Computed values

BaₓSr₁₋ₓCu₂O₂ (x = 0.25) in No. 141, statistically disordered mixed crystal by HSE06 hybrid DFT → calculated band-gap energy 3.0 eV
MgₓZn₁₋ₓSiAs₂ (x = 0.5) in No. 122, statistically disordered mixed crystal by HSE06 hybrid DFT → calculated band-gap energy 1.8 eV
YₓBi₁₋ₓVO₄ (x = 0.125) in No. 141, statistically disordered mixed crystal by HSE06 hybrid DFT → calculated band-gap energy 3.9 eV
Sc₂GeO₅ in No. 15 by r2SCAN meta-GGA → calculated band-gap energy 4.9 eV
CdTe0.114Se0.886 in F-43m, random alloy by HSE06 hybrid DFT → calculated band-gap energy 1.5 eV
Y₃.₈₃₃In₂.₁₆₇WO₁₂ in No. 148, statistically disordered mixed crystal by HSE06 hybrid DFT → calculated band-gap energy 4.5 eV
AlₓV₁₋ₓSb (x = 0.733) in No. 216, statistically disordered mixed crystal by HSE06 hybrid DFT → calculated band-gap energy 0.9 eV
Ba₅Ti₄MoO₁₅ in No. 65 by r2SCAN meta-GGA → calculated band-gap energy 0.0 eV
(LaₓLu₁₋ₓ)₂O₃ (x = 0.104) in No. 206, statistically disordered mixed crystal by HSE06 hybrid DFT → calculated band-gap energy 5.2 eV
Mg(VₓAl₁₋ₓ)₂O₄ (x = 0.375) in No. 141, statistically disordered mixed crystal by HSE06 hybrid DFT → calculated band-gap energy 2.9 eV
WSSe in No. 194, statistically disordered mixed crystal by HSE06 hybrid DFT → calculated band-gap energy 1.5 eV; vs expt.: WSSe (P3m1): optical gap 1.9 eV (film, 1 layer, 0 K, photoluminescence)
CuGaₓRh₁₋ₓO₂ (x = 0.733) in No. 166, statistically disordered mixed crystal by HSE06 hybrid DFT → calculated band-gap energy 2.7 eV
Cu₂Zn₀.₇₅Fe₀.₂₅SiS₄ in No. 31, statistically disordered mixed crystal by HSE06 hybrid DFT → calculated band-gap energy 2.5 eV
SnSe0.25Te0.75 in Pnma, random alloy by HSE06 hybrid DFT → calculated band-gap energy 0.7 eV
ZnₓPb₁₋ₓS (x = 0.867) in No. 216, statistically disordered mixed crystal by HSE06 hybrid DFT → calculated band-gap energy 2.6 eV
SrₓBa₁₋ₓO₂ (x = 0.486) in No. 139, statistically disordered mixed crystal by HSE06 hybrid DFT → calculated band-gap energy 4.4 eV
VₓTi₁₋ₓO₂ (x = 0.25) in No. 12, statistically disordered mixed crystal by HSE06 hybrid DFT → calculated band-gap energy 2.5 eV
ZrAgAl in No. 187 by r2SCAN meta-GGA → calculated band-gap energy 0.0 eV
GdVₓTi₁₋ₓO₃ (x = 0.375) in No. 62, statistically disordered mixed crystal by HSE06 hybrid DFT → calculated band-gap energy 0.9 eV
Ga1.875Sb0.125O3 in C2/m, random alloy by HSE06 hybrid DFT → calculated band-gap energy 2.2 eV
MgTe₁₋ₓSeₓ (x = 0.511) in No. 216, statistically disordered mixed crystal by HSE06 hybrid DFT → calculated band-gap energy 3.1 eV
MgTi₃N₄ in No. 65 by r2SCAN meta-GGA → calculated band-gap energy 0.0 eV
MoₓRu₁₋ₓS₂ (x = 0.95) in No. 160, statistically disordered mixed crystal by HSE06 hybrid DFT → calculated band-gap energy 1.0 eV
Ca3Ge0.905Sn0.095O in Pm-3m, random alloy by HSE06 hybrid DFT → calculated band-gap energy 0.5 eV